| crystal | space group | case | method | remark | result | expt. |
|---|---|---|---|---|---|---|
| SnCrO4 | #198 | - | r²SCAN+rVV10 | - | volume per atom 13.9 Å3/atom | - |
| InSbTe4 | C2/m | - | LDA | - | theoretical band gap 0.00 eV | - |
| Fe2Mn2ZrHfP4 | #21 | - | r²SCAN | - | average bond length from Hf to its 16 closest atoms 2.919 Å | - |
| VZnAgS2O2 | #5 | - | GGA-PBEsol | doubtful | average ε∞ 6.206; directionally averaged long-wavelength refractive index 2.491 | - |
| MoC | #11 | - | r²SCAN | - | theoretical band gap 0.00 eV | MoC (phase not stated): band gap = 0 eV (a metal, no gap) |
| PtPdSr2Ge6 | #38 | - | GGA-PBEsol | - | lowest optical phonon frequency at Γ (imaginary shown as negative) 79.83 cm⁻¹ | - |
| Mo3S4SeTe | #8 | at 4 GPa | HSE06+D3(BJ) | - | theoretical band gap 1.08 eV | - |
| LuScO2S | P4mm | - | GGA-PBEsol | - | elastic constant C33 165.9 GPa; elastic constant C44 11.27 GPa; νH 0.360 | - |
| IrPdLaGe2 | #119 | - | r²SCAN | - | volume per atom 19.2 Å3/atom | - |
| NiCuBa2Ge6 | #38 | at 2 GPa | r²SCAN | - | lowest optical phonon frequency at Γ (imaginary shown as negative) 82.70 cm⁻¹ | - |
| Al2CuRu | #8 | on the lattice of NiCuAl2 | HSE | - | N(E) within ~0.2 eV of EF 0.232 states/eV per atom; average electron speed at the Fermi level 6.654 10⁵ m/s | - |
| K2Rb2SeS | #31 | - | GGA-PBEsol | - | directionally averaged hole effective mass (harmonic mean) 1.518 m_0; polycrystalline shear modulus in the Voigt-Reuss-Hill approximation 9.41 GPa; Young's modulus (Voigt–Reuss–Hill average) 24.20 GPa; highest phonon frequency at q = 0 for the cell used in the calculation 184.7 cm⁻¹; mixing energy relative to RbKS and RbKSe in the Pnma structure 3.001 meV per atom; νH 0.285 | - |
| Cd7HgS8 | P3m1 | - | GGA-PBEsol | - | CBM effective mass 0.10 m_0 | - |
| Sn2CoI6 | #12 | on the lattice of CoPb2I6 | r²SCAN+rVV10 | - | lowest optical phonon frequency at Γ (imaginary shown as negative) 18.30 cm⁻¹ | - |
| gamma′-AlNi3 | #221 | - | HISS | - | N(E) within ~0.2 eV of EF 0.207 states/eV per atom; electron spin polarization in an energy window around EF 26.32 %; max. atomic spin moment ms 0.536 μB | ordered moment = 0.075 μB (cubic Cu3Au type (L1_2), for Ni, magnetisation) |
| NiAlP | F-43m | - | GGA-PBEsol | - | B0 148 GPa | - |